Computed values

Crystal; Space group; Functional; Remark; Result; measured
3R-cuprous ferrite; -; r2SCANh; the magnetic order is undecided; "largest atomic magnetic moment 3.99 μB; magnetization 0.00 T"; ordered moment = 4.4 μB (for Fe, by neutron diffraction), saturation moment per atom = 1.25 μB (delafossite, rhombohedral, powder, in a saturating field, 8 K, pulsed-field magnetization)
Mo17 O24; R-3; r2SCAN+U; -; "largest atomic magnetic moment 1.69 μB; magnetization 0.00 T"; -
Cr3Te4; P-3m1; r2SCAN+rVV10; the magnetic order is undecided; "largest atomic magnetic moment 3.67 μB; magnetization 0.67 T; magnitude of the spin polarization at the Fermi level 94 %; energetic preference for ferromagnetism over the lowest-lying alternative ordering 3 meV per magnetic atom"; Cr3Te4 (monoclinic, C2/m): ordered moment = 2.68 μB (single crystal, for Cr, 3 K, field-dependent magnetization M(H)), saturation moment per atom = 0.986 μB
Mn8Sb15AsO33; Pm; r2SCAN+U; -; "largest atomic magnetic moment 4.21 μB; magnetization 0.00 T; energetic preference for ferromagnetism over the lowest-lying alternative ordering -27 meV per magnetic atom"; -